[r2SCAN] C₃GaTi₄ MAX phase: formation energy = -0.94 eV atom⁻¹
[r2SCAN+rVV10] FOSb (space group P2₁/m, #11): total magnetic moment per atom = 0.00 μB per atom
[r2SCAN] F₆Na₂Pu (space group P3̄, #147): average volume per atom = 12.4 Å³ per atom
[r2SCAN+rVV10] ClF₃Ti (space group C2/m, #12): G = 14 GPa, elastic modulus (E) = 36 GPa
[r2SCAN] InLaO₃ (space group R3c, #161): formation energy = -2.77 eV atom⁻¹
[r2SCAN] O₄Rb₄Rh (space group I4/m, #87): formation energy = -1.27 eV atom⁻¹
[HSE06] HfO₃Sr (space group R3̄c, #167): computed min. direct gap = 5.80 eV, crystal density = 7.61 g/cm3, formation energy with respect to competing phases = 5 meV atom⁻¹ [measured: HfO3Sr (Pnma): band gap = 6.1 eV (film, spectroscopic ellipsometry); HfO3Sr (orthorhombic perovskite, Pnma): density = 7.6 g/cm³]
[PBE] Cl₂I₄Pd (space group I4₁md, #109): average volume per atom = 120.6 Å³ per atom